Within DFT-r2SCAN, orthorhombic vanadium monoxide (space group No. 63) is found to have a volume of 9.8 Å³ per atom. In experiments on VO (Fm-3m), the volume is 8.57 Å³/atom (diffraction).
orthorhombic La2SnO2S3 (space group No. 36) was studied in DFT-r2SCAN, where its volume equals 20.8 Å³ per atom.
Within DFT-r2SCAN, TcMnAs (space group Ama2) is found to have a volume of 14.8 Å³ per atom.
hexagonal technetium trichloride (space group No. 189) was studied in r²SCAN+rVV10, where its volume equals 23.2 Å³ per atom. Experiment gives TcCl3 (C2/m) a volume of 21.35 Å³/atom (100 K, diffraction).
Within DFT-PBE, tetragonal BaTeS2 (space group No. 113) is found to have a volume of 27.6 Å³ per atom.
Within DFT-r2SCAN, hexagonal Ta-Ni-Be compound Ta2NiBe3 (space group No. 194) is found to have a volume of 11.7 Å³ per atom.
Within r²SCAN+rVV10, rhombohedral HfZrAsTe2 (space group No. 160) is found to have a volume of 26.0 Å³ per atom.
Within r²SCAN+rVV10, monoclinic Na2RuNbO6 (sodium ruthenium niobium oxide) (space group No. 12) is found to have a volume of 11.2 Å³ per atom.
tetragonal silver niobate (space group No. 140) was studied in DFT-r2SCAN, where its volume equals 12.2 Å³ per atom. Measurements on AgNbO3 (Pbcm) find a volume of 12.15 Å³/atom (292 K, diffraction).
Within HSEsol, KLiCd3S4 (space group I-4m2) is found to have a volume of 24.1 Å³ per atom.
Within DFT-PBE, RuPd2 (space group P-3m1) is found to have a volume of 14.8 Å³ per atom.
rhombohedral PtRhTe2 (platinum rhodium telluride) (space group No. 160) was studied in r²SCAN+rVV10, where its volume equals 22.5 Å³ per atom.
Within r²SCAN+rVV10, rhombohedral Li2Zr6Ru3Cl6 (lithium zirconium ruthenium chloride) (space group No. 148) is found to have a volume of 19.9 Å³ per atom.
Within DFT-r2SCAN, orthorhombic tantalum oxynitride (space group No. 31) is found to have a volume of 10.4 Å³ per atom. Experiment gives TaON (P21/c) a volume of 10.66 Å³/atom (diffraction).
K3W2Cl9 (space group P63/m) was studied in DFT-r2SCAN, where its volume equals 26.2 Å³ per atom. When K3W2Cl9 (P63/m) is measured, the volume is 25.86 Å³/atom (diffraction).
hexagonal URuSb (uranium ruthenium antimonide) (space group No. 189) was studied in DFT-r2SCAN, where its volume equals 21.1 Å³ per atom.
Na2MgIn2S5 (space group R3m) was studied in DFT-r2SCAN, where its volume equals 20.6 Å³ per atom.
monoclinic Na2ZrBr6 (sodium zirconium bromide) (space group No. 14) was studied in DFT-r2SCAN, where its volume equals 30.1 Å³ per atom.
Within DFT-r2SCAN, rhombohedral ZrCoAs (zirconium cobalt arsenide) (space group No. 160) is found to have a volume of 15.9 Å³ per atom.
hexagonal molybdenum trifluoride (space group No. 193) was studied in r²SCAN+U, where its volume equals 15.6 Å³ per atom. Experimentally, MoF3 (Pm-3m) has a volume of 14.81 Å³/atom (diffraction).
hexagonal Be3ZrN3 (beryllium zirconium nitride) (space group No. 187) was studied in DFT-r2SCAN, where its volume equals 8.4 Å³ per atom.
Within DFT-r2SCAN, monoclinic CaPbLa2O6 (calcium lead lanthanum oxide) (space group No. 14) is found to have a volume of 15.0 Å³ per atom.
Within DFT-PBE, C49 titanium digermanide is found to have a volume of 16.4 Å³ per atom. Measurements on TiGe2 (Fddd) find a volume of 15.97 Å³/atom (diffraction).
tetragonal Bi3O4I (space group No. 123) was studied in r²SCAN+D4, where its volume equals 19.1 Å³ per atom.